First-principles data

LDA gives the (110) surface of Pb6S3SeTe2 (P2/m) (11.5 Å film) a calculated band gap of 0.45 eV.

revPBE predicts that a (110)-oriented surface of orthorhombic Fe<sub>2</sub>CoCu (Pmmm, orthorhombic) (8.3 Å film) (remark: doubtful: it includes the strain energy of another functional's geometry) has a surface formation energy of 1.79 J/m².

r²SCAN+D3(BJ) gives a substitutional Al impurity at the Mo site (AlMo) in orthorhombic ordered W<sub>0.5</sub>Mo<sub>0.5</sub>S<sub>2</sub> (Pmmn, orthorhombic) (12.5% Al) a lattice constant a of 3.185 Å, a lattice parameter b of 12.29 Å, a c lattice constant of 5.519 Å, an avg. dopant–NN distance (6 neighbors) of 2.403 Å and a relative change in mean atomic volume of 0.505 %.

PBEsol gives monoclinic Cu<sub>2</sub>ScAlO<sub>4</sub> (P2/m, monoclinic) a calculated largest eigenvalue gap in the neighborhood of the Fermi level of 2.024 eV and a calculated energy gap between occupied and unoccupied states of 2.024 eV.

PET-OMat-S+D3(BJ) (machine-learned potential) gives a 2D slab of rhombohedral indium(II) telluride (R3m, rhombohedral) (3 layers) an energy of cleavage of 0.32 J/m².

PBEsol predicts that a substitutional Sb impurity at the Te site (SbTe) (site 3 of 3) in trigonal ordered MgS<sub>0.25</sub>Te<sub>0.75</sub> (P3m1, trigonal) (1 in 12) (remark: doubtful: the moment doesn't fit the electron count, so bands are partly filled on this k-mesh) has a net μ<sub>spin</sub> per cell of 0.781 Bohr magnetons and a largest atomic spin magnetic moment of 0.193 Bohr magnetons.

r²SCAN+SOC gives a substitutional Sn impurity at the Sb site (SnSb) in tetragonal Th<sub>2</sub>SbN<sub>2</sub> (I4/mmm, tetragonal) (under -2% of biaxial strain in the (001) plane, 1 in 5) a D(E) averaged from about 0.4 eV below to about 0.4 eV above E<sub>F</sub> of 0.262 states/eV per atom.

PBEsol gives the (010) surface of Ti2Al2CN (Imm2) (8.3 Å film) an average distance from each atom to its closest neighbor of 2.017 Å, a distance between the top and bottom atomic planes of the slab of 6.453 Å and a shortest interatomic contact of 1.962 Å.

PBE predicts that GaAlN2 (Cm) has an atomic volume of 11.2 Å3/atom.

PBEsol predicts that α-TeO2 (P41212) has a lattice constant a of 4.812 Å and a c lattice constant of 7.455 Å. Measurements on it find a = 4.811, c = 7.613 Å (powder X-ray diffraction).

PBE predicts that a substitutional Fe impurity at the Ru site (FeRu) in tetragonal LaRuSi (P4/nmm, tetragonal) (1 in 8) (remark: doubtful: it includes the strain energy of another functional's geometry) has a substitutional energy of 0.82 eV.

PBE gives a sheet of Hf4SeS7 a calculated band gap of 1.01 eV.

PET-OMat-S (machine-learned potential) predicts that monoclinic Pd<sub>3</sub>Pt<sub>3</sub>SiGe<sub>2</sub> (Pm, monoclinic) has an atomic volume of 15.4 Å3/atom.

PBEsol predicts that monoclinic Ta<sub>5</sub>NbC<sub>6</sub> (C2/m, monoclinic) has a D(E) averaged from about 0.4 eV below to about 0.4 eV above E<sub>F</sub> of 0.313 states/eV per atom.

RPBE predicts that a (001)-oriented surface of monoclinic WMo<sub>6</sub> (C2/m, monoclinic) (15.7 Å film) has a vacuum work function of 3.11 eV.

LDA gives monoclinic MgCdZn<sub>4</sub>O<sub>6</sub> (Cm, monoclinic) a harmonic mean of the directional hole effective masses of 0.442 mₑ and a mixing energy relative to MgZn<sub>2</sub>O<sub>3</sub> and CdZn<sub>2</sub>O<sub>3</sub> in the Cmc21 structure of 7.643 meV/atom.

PET-MAD-S 1.6 (machine-learned potential) gives tetragonal NbV<sub>5</sub>Sn<sub>2</sub> (P-4m2, tetragonal) a B<sub>0</sub> of 152 GPa.

LDA predicts that a (010)-oriented surface of orthorhombic PdNiSi<sub>2</sub> (Pmc2<sub>1</sub>, orthorhombic) (11.7 Å film) has a D(E) averaged from about 0.2 eV below to about 0.2 eV above E<sub>F</sub> of 0.468 states/eV per atom.

RPBE gives paraelectric lithium metaniobate a calculated band gap of 2.42 eV. When LiNbO3 (R3c) is measured, the optical gap is 3.72 eV (single crystal, nominally pure, congruent composition (Li-deficient), optical transmission edge).

r2SCAN predicts that the (11-20) surface of Zn3SeTe2 (P3m1) (8.5 Å film) has an electron affinity (EA) of 3.38 eV.

PBEsol predicts that a substitutional Ti impurity at the Mo site (TiMo) (site 1 of 2) in hexagonal molybdenum mononitride (P6<sub>3</sub>/mmc, hexagonal) (1 in 16) has a lattice constant a of 2.828 Å, a c lattice constant of 11.27 Å, an avg. dopant–NN distance (6 neighbors) of 2.116 Å and a relative change in mean atomic volume of -0.442 %.

PBE+D3(BJ) predicts that rhombohedral cadmium dichloride (R-3m, rhombohedral) has an average electron effective mass of 0.37 mₑ.

PET-OMat-S (machine-learned potential) predicts that rhombohedral Cd<sub>2</sub>AsCl (R3m, rhombohedral) has a c<sub>44</sub> of 4.71 GPa, a ν (Hill average) of 0.353, a longitudinal sound speed in the polycrystalline material of 2.790 km/s, a polycrystalline shear wave velocity of 1.331 km/s and a Debye temperature derived from elastic moduli of 141.5 K.

r2SCAN predicts that tetragonal manganomanganic oxide (I4<sub>1</sub>/amd, tetragonal) (remark: not the ground state) has a largest atomic spin magnetic moment of 3.975 Bohr magnetons. In experiments on it, the ordered moment is 3.64 μB (hausmannite, for Mn, 4.7 K, octahedral B site).